Simulation summary

DFT-LDA predicts that the (100) surface of tetragonal Ge₃Si in No. 115 (13.9 Å slab, dangling bonds saturated with H) has an electron affinity of 3.6 eV. GGA-PBE predicts that a neutral S vacancy in a sheet of WMo2S6 (36-atom cell) has an ionization energy of 5.8 eV. GGA-PBE predicts that the (100) surface of orthorhombic La₂Ni₂Ga₃Al in No. 65 (film 4.2 angstroms in thickness) has a density of states within about 0.2 eV of the Fermi level of 1.121 states/eV per atom. rev-vdW-DF2 gives the (110) surface of orthorhombic MoReS₂Te₂ in No. 44 (film 15.3 angstroms in thickness) a density of states within about 0.2 eV of the Fermi level of 0.325 states/eV per atom. AM05 predicts that a sheet of BiSbS3 has an electron affinity of 5.1 eV. Experimentally, MgZnO2 (alloy, P63mc) has a band gap of 4.5 eV (film). GGA-PBE predicts that a neutral missing zinc atom (v_Zn) in tetragonal MgZnO₂ in No. 123 (32-atom supercell at +3% (001) epitaxial strain) (remark: doubtful: the moment doesn't fit the electron count, so bands are partly filled on this k-mesh) has a computed widest gap near the Fermi level of 1.609 eV and a computed gap between filled and empty levels of 0.000 eV. GGA-PBEsol predicts that a (110)-oriented slab of magnesium silicon nitride (film thickness ~10 Å, plane indexed on the ordered lattice, Hg replacing the outermost Mg atoms) has an electron affinity of 3.6 eV. GGA-PBE predicts that a neutral missing titanium atom (v_Ti) (site 2 of 2) in monoclinic ZrTi₄N₅ in No. 12 (30-atom host supercell, chemical potentials taken from the elemental phases) (remark: doubtful: it includes the strain energy of another functional's geometry) has a defect formation energy of 3.1 eV. GGA-PBE gives molybdenum on the niobium site (Mo_Nb) in cubic KNaTaNbO₆ in No. 216 (site fraction 1/4) (remark: doubtful: it includes the strain energy of another functional's geometry) a substitution energy of 2.8 eV. PET-OMAD-S (machine-learned potential) predicts that a neutral Se vacancy (site 1 of 4) in PtMo3Se8 in Pmm2 (24-atom cell, from the pure elements) (remark: doubtful: it includes the strain energy of another functional's geometry) has a defect formation energy of 1.9 eV. GGA-PBEsol predicts that oxygen on the fluorine site (O_F) in cubic SrCa₃F₈ in No. 221 (dopant: O, 12.5%) has a net spin moment of the cell of 1 μB and a largest spin moment on one atom of 0.826 μB. GGA-PBE predicts that a (110)-oriented slab of indium monotelluride (thickness ≈ 11 Å, Ge substituted for the outermost In) has a mean distance to the nearest neighbour of 2.962 Å, a height between the outermost atoms of 8.559 Å and a distance from a replaced site to the nearest atom of the rest of the film of 2.858 Å.